- orthorhombic Ti₂MoSi₆(001) slab in C222, no. 21, slab thickness = 13.0 Å: GGA-PBEsol work function 3.74 eV
- monoclinic HfSn₃O₈ in P2/m, no. 10, bismuth atom occupying a tin lattice site (Bi_{Sn}) (site 2 of 2), site fraction 1/6: GGA-PBEsol lattice parameter a 4.830 Å, unit-cell edge length b 3.242 Å, unit cell dimension c 9.682 Å, average bond length at the dopant site (6 nearest neighbors) 2.200 Å, relative change in mean atomic volume 3.056 %
- TaNbN in P3m1, (11-20) surface, 6.2 Å film: r2SCAN+SOC work function 3.61 eV
- orthorhombic AgAl₃ in Cmmm, no. 65, neutral vacant aluminum site (Va_{Al}) (next to 2 Ag and 10 Al), 32-atom cell, Ag-rich growth conditions: revPBE+D3(BJ) (remark: doubtful: it includes the strain energy of another functional's geometry) ΔE_f 1.26 eV
- trigonal ordered Ga₀.₅Al₀.₅N(112̄0) slab in P3m1, no. 156, slab thickness = 9.5 Å: LAK (remark: doubtful: it includes the strain energy of another functional's geometry) surface energy per unit area 2.13 J m⁻²
- Ga2SbP in P-4m2: GGA-PBEsol Θ_D (elastic) 317.5 K
- cubic Laves phase TiCo₂, molybdenum atom occupying a titanium lattice site (Mo_{Ti}), site fraction 1/8: rSCAN mean density of states in a window of roughly ±0.4 eV centred on E_F 1.044 states/eV per atom, spin polarisation in the vicinity of the Fermi level -26.74 %, highest spin moment of any atom 1.382 Bohr magnetons
- Pt2Al3 in P-3m1, Ge substituting for Al (11-fold site), 1 in 18: PW91 (remark: doubtful: it includes the strain energy of another functional's geometry) substitutional energy 1.36 eV
- trigonal ordered SnS₁.₂₅Se₀.₇₅ in P3m1, no. 156, two-dimensional structure, 2 ML: r2SCAN+rVV10 (remark: doubtful) E_vac − E_CBM 5.19 eV
- orthorhombic CrGe₂SeS₂ in Immm, no. 71: GGA-PBEsol volume per atom 18.5 A^3/atom
- hexagonal CrNi₃(112̄0) slab in P6̄m2, no. 187, slab thickness = 3.7 Å: GGA-PBEsol total magnetic moment per atom 0.39 μ_B/atom
- trigonal In₃Ga₂AlP₆ in P3m1, no. 156: GGA-PBEsol E_form -0.30 eV/atom
- trigonal Sn₂Si₆C₇Ge in P3m1, no. 156, neutral vacant carbon site (Va_{C}) (site 7 of 7), 48-atom supercell, referenced to the pure elements: GGA-PBEsol ΔE_f 3.66 eV
- WP2 in C2/m, (100) surface, 14.9 Å film: PET-OMAD-S (machine-learned potential) surface energy per unit area 1.69 J m⁻²
- orthorhombic YMn₂GeC(100) slab in Cmcm, no. 63, slab thickness = 5.6 Å: GGA-PBEsol avg. NN distance r_NN 2.054 Å, slab thickness between the outermost nuclei 3.815 Å, separation of the closest pair of atoms 1.779 Å
- rocksalt SiC(001) slab in Fm3̄m, no. 225, slab thickness = 8.1 Å: r²SCAN (remark: doubtful: it includes the strain energy of another functional's geometry) surface energy per unit area 1.49 J m⁻²; vs lab value: SiC (hexagonal, P63mc): mean surface energy 3 J/m²
- trigonal HfSTe in P3m1, no. 156, two-dimensional structure, 2 ML: PBE+D3(BJ) (remark: doubtful) work function 4.79 eV
- rocksalt SnSe(110) slab, slab thickness = 8.4 Å: GGA-PBEsol E_vac − E_VBM 4.54 eV; vs lab value: SnSe (orthorhombic (GeS-type, Pnma)): ionisation energy 4.92 eV ((100) face, XPS secondary cut-off)
- hcp Lu(0001) slab, slab thickness = 8.0 Å: DFT-LDA mean density of states in a window of roughly ±0.2 eV centred on E_F 2.010 states/eV per atom
- ZnSnO3 in C2/m, (001) surface, 11.8 Å film: PBE+U E_vac − E_CBM 6.00 eV
- tetragonal LiTiO₂ in I4₁/amd, no. 141, neutral carbon interstitial defect (Cᵢ), calculated in a cell of 32 atoms: GGA-PBE mean density of states in a window of roughly ±0.4 eV centred on E_F 0.293 states/eV per atom
- orthorhombic Pd₄Au₃Ag₂In₃(010) slab in Imm2, no. 44, slab thickness = 12.6 Å: r²SCAN work function 4.40 eV
- monoclinic HfVO₄(001) slab in P2₁, no. 4, slab thickness = 9.9 Å: GGA-PBEsol avg. NN distance r_NN 1.950 Å, slab thickness between the outermost nuclei 9.198 Å, separation of the closest pair of atoms 1.883 Å
- WC-type MoN(112̄0) slab in P6̄m2, no. 187, slab thickness = 8.6 Å: r²SCAN mean density of states in a window of roughly ±0.2 eV centred on E_F 0.532 states/eV per atom
- CdCl2, neutral Cd vacancy in a sheet, 36-atom cell, Cd-rich: GGA-PBE ΔE_f 5.76 eV
- rhombohedral Ga₂NAs(112̄0) slab in R3m, no. 160, slab thickness = 3.6 Å: GGA-PBEsol computed smallest direct gap 2.200 eV
- rhombohedral ordered MgS₀.₈Te₀.₂ in R3̄m, no. 166: GGA-PBE (remark: doubtful: it includes the strain energy of another functional's geometry) E_form -1.23 eV/atom
- trigonal Sn₆C₅Ge in P3m1, no. 156: r²SCAN mean density of states in a window of roughly ±0.4 eV centred on E_F 0.121 states/eV per atom
- rhombohedral NaNbO₃ in R3c, no. 161: GGA-PBEsol computed energy band gap 2.69 eV; vs lab value: NaNbO3 (Pbcm): band gap 3.4 eV (photoconductivity)
- tetragonal ordered RuGe₀.₅Si₀.₅ in P4/mmm, no. 123, gallium atom occupying a germanium lattice site (Ga_{Ge}), site fraction 1/8: r²SCAN (remark: doubtful: it includes the strain energy of another functional's geometry) substitutional energy -0.67 eV
- trigonal V₂C(101̄0) slab in P3̄m1, no. 164, slab thickness = 5.0 Å: PET-OMat-S (machine-learned potential) surface energy per unit area 3.10 J m⁻²
- monoclinic ordered InSe₀.₇₅S₀.₂₅ in Cm, no. 8: PBE+D3(BJ) average spacing between adjacent layers 8.224 Å